First-principles data

## ordered InGa₀.₅Al₀.₅S₃ in #187
RPBE+D3 results
cell volume per atom: 21.3 A^3/atom

## ordered GeSe₀.₇₅Te₀.₂₅ in #6, biaxial ε_∥ = -1.2%, (001) plane
rev-vdW-DF2 results
cell volume per atom: 24.4 A^3/atom

## A15 Mo₃Pt in #223
MACE-MPA-0 (machine-learned potential) results
cell volume per atom: 15.7 A^3/atom
measured: volume 15.50 Å³/atom (diffraction)

## Nb1 P2 in #191
PET-OMAD-S (machine-learned potential) results
cell volume per atom: 14.4 A^3/atom

## HgAl2S4 in P-42m
PET-OMAD-S+D3(BJ) (machine-learned potential) results
cell volume per atom: 21.1 A^3/atom
measured: HgAl2S4 (I-4): volume 22.07 Å³/atom (diffraction)

## dhcp Al, biaxial ε_∥ = +3%, (0001) plane
PBE results
cell volume per atom: 17.0 A^3/atom
measured: unstrained Al (Fm-3m): volume 16.41 Å³/atom (diffraction)

## Ag2 La1 Li1 in #123, -1.6% strain applied along the [110] axis
PET-OMAD-S (machine-learned potential) results
cell volume per atom: 22.9 A^3/atom

## Ge1 Pt1 Se1 Te1 in #160
MACE-MPA-0 (machine-learned potential) results
cell volume per atom: 22.4 A^3/atom